DFT results

Formula & Symmetry & System & Functional & Volume [Å³ per atom] & measured \\
\hline
In₄N₂PAs & I4̄, tetragonal & - & PET-OMAD-S (machine-learned potential) & 20 & - \\
Ba2MgInZn2Ga4 & C222 & -0.5% biaxial strain in the (001) plane & DFT (r2SCAN) & 24 & - \\
Hf₂ZrCN₂ & P3m1, trigonal & uniaxially strained by +1.5% along [112̄0] & hybrid DFT (HSE06) & 12 & - \\
LaAgO & P4/nmm, tetragonal & - & BLYP & 23 & - \\
B2 NiAl & - & uniaxially strained by +2% along [110] & EAM (force field) & 11 & unstrained NiAl (Pm-3m): volume = 11.96 Å³/atom (diffraction) \\
Hf3TiIn & Imm2 & +2% uniaxial strain along [100] & DFT (LDA) & 20 & - \\
Ti₃Zn₂Ga & P4/mmm, tetragonal & biaxially strained by +1.5% in the (001) plane & DFT (r2SCAN) & 15 & - \\
CdHg₅Te₆ & P3m1, trigonal & uniaxially strained by +0.8% along [0001] & DFT (PBEsol) & 35 & - \\
Mg6ZnO7 & R-3m & at 8 GPa & DFT (PBEsol) & 9 & - \\
Ga₂AlAs₃ & P3m1, trigonal & biaxially strained by +3.6% in the (0001) plane & DFT (r2SCAN) & 24 & - \\
BaSrZnMoO₆ & F4̄3m, cubic & - & DFT (r2SCAN) & 13 & - \\
TaNb₂Sb₃ & I4₁md, tetragonal & - & hybrid DFT (HSE06) & 21 & - \\
K₂Na₂TiTe₄ & C222, orthorhombic & - & DFT (r2SCAN) & 41 & - \\
KNa2SbO4 & I-42m & - & PBEsol+D3(BJ) & 15 & - \\
BaCaI4 & Cmmm & - & PBEsol+D3(BJ) & 46 & - \\
BaMgAg2In2 & P-3m1 & - & DFT (PBEsol) & 26 & - \\
Mn₂CoIn & P4mm, tetragonal & - & MACE-MPA-0 (machine-learned potential) & 14 & - \\
TaNi2Al & Fm-3m & - & DFT (r2SCAN) & 13 & - \\
Au5Pt & P4/mmm & - & HSEsol & 17 & - \\
HfZrSn & I4mm, tetragonal & - & DFT (r2SCAN) & 22 & - \\
MoNi₅ & Cmmm, orthorhombic & - & DFT (r2SCAN) & 11 & - \\
Mn₂Au₃Cu & P4/mmm, tetragonal & - & DFT (PBEsol) & 15 & - \\
Sn₂WMoS₈ & P3m1, trigonal & - & optB88-vdW & 21 & - \\
RbK₂InCl₄ & P2/m, monoclinic & biaxially strained by +1.5% in the (001) plane & DFT (r2SCAN) & 33 & - \\